With r2SCAN+D4, we obtain for Au in Fm-3m a P-wave velocity of 3.17 km/s, a speed of sound (shear) of 1.04 km/s and a T_Debye of 135 K. Experiment gives Au (Fm-3m) a longitudinal speed of sound of 3240 m/s, or 3.24 km/s (293 K, hard-drawn), a transverse speed of sound of 1.2 km/s (polycrystal, 295 K) and a Debye temperature of 165 K (fcc, 0 K, calorimetric).
With r2SCAN, we obtain for zinc-blende ZnS in F4̄3m a polycrystalline shear modulus G of 36.2 GPa, an orientation-averaged Young's modulus of 94.3 GPa, an isotropic Poisson's ratio of 0.301, a second-order elastic constant C11 of 108 GPa, a second-order elastic constant C12 of 64.4 GPa and a second-order elastic constant C13 of 64.4 GPa. Experiment gives it a shear modulus of 32.3 GPa (sphalerite, isotropic polycrystal average), a Young's modulus of 73.8 GPa (multispectral grade, hot isostatically pressed), a Poisson's ratio of 0.28 (Cleartran), a C11 of 106.7 GPa (zincblende) and a C12 of 65 GPa (sphalerite, single crystal, 298 K).
With PBE+D3, we obtain for CuCrO2 in R-3m an average volume per atom of 11 Å³ per atom. In the lab, it shows a volume of 10.91 Å³/atom (diffraction).
With rVV10, we obtain for orthorhombic Gd₄GaSbS₉ in Aea2 an average volume per atom of 23 Å³ per atom. As measured, it has a volume of 22.16 Å³/atom (293 K, diffraction).
With B3LYP, we obtain for orthorhombic GdFeO₃ an average volume per atom of 12 Å³ per atom. In the lab, GdFeO3 (Pnma) shows a volume of 11.50 Å³/atom (diffraction).
Calculations on CoTiO3 in R-3 with BLYP (remark: the highest polar mode's) yield a TO phonon wavenumber at the Brillouin zone centre of 620 cm⁻¹.
Calculations on B27 FeB with optB88-vdW yield a second-order elastic constant C33 of 496 GPa, a second-order elastic constant C44 of 195 GPa and a second-order elastic constant C66 of 180 GPa.
With LAK, we obtain for Zr2Ag in I4/mmm a heat of formation of 0.0 eV/atom.
With rev-vdW-DF2, we obtain for tetragonal HoAu₂ in I4/mmm a heat of formation of -0.9 eV/atom.
With B3LYP, we obtain for skutterudite IrSb₃ a T_Debye of 304 K. Experiment gives it a Debye temperature of 303 K (skutterudite).
Calculations on monoclinic ZrO₂ with LAK yield an average volume per atom of 12 Å³ per atom. In experiments on it, the volume is 11.74 Å³/atom (diffraction).
With G₀W₀@r2SCAN, we obtain for orthorhombic Pb₃(B₃O₇)(NO₃) in Pnma (on the r2SCAN structure) a computed E_g (direct) of 5.86 eV.
Calculations on type-a KCuF₃ with r2SCAN+U (remark: without LO-TO splitting) yield a top zone-centre optical mode of 541 cm⁻¹.
Calculations on sulvanite Cu3VS4 in P-43m with r2SCAN+rVV10 yield a cohesive energy E_coh of 4.40 eV/atom.
With HSE06+D3, we obtain for monoclinic RbBiGeS₄ in P2₁/c a heat of formation of -0.8 eV/atom.
Calculations on cubic ScF₃ with vdW-DF2 yield a computed band gap of 6.0 eV.